Ba2Sr3P3H (P63cm)
functional: r2SCAN
volume: 29 Å³ per atom

rutile NbO2
functional: r2SCAN
volume: 12 Å³ per atom
measured: NbO2 (I41/a): volume = 11.71 Å³/atom (diffraction)

hexagonal lithium aluminum boride (LiAlB4) (P6/mmm)
functional: r2SCAN
volume: 9 Å³ per atom

NOF3 (P63mc)
functional: r2SCAN+rVV10
volume: 13 Å³ per atom

tetragonal In2SiSe (I-42d)
functional: HSE06
volume: 29 Å³ per atom

tetragonal Sc4Ge2O4Te (I4/mmm)
functional: r2SCAN
volume: 16 Å³ per atom

tetragonal WOF4 (I4/m)
functional: r2SCAN+U+rVV10
volume: 16 Å³ per atom
measured: WOF4 (C2/m): volume = 14.86 Å³/atom (diffraction)

cubic Ge3OF4 (P213)
functional: r2SCAN+rVV10
volume: 15 Å³ per atom

tetragonal BiSnPt2CaLi3 (P-4m2)
functional: r2SCAN
volume: 18 Å³ per atom

orthorhombic magnesium aluminum silicide (MgAl3Si6) (Pmma)
functional: r2SCAN
volume: 19 Å³ per atom

monoclinic vanadium tungsten oxide (VWO4) (P21/c)
functional: r2SCAN+U
volume: 11 Å³ per atom

orthorhombic calcium germanide (CaGe) (Cmcm)
functional: r2SCAN
volume: 25 Å³ per atom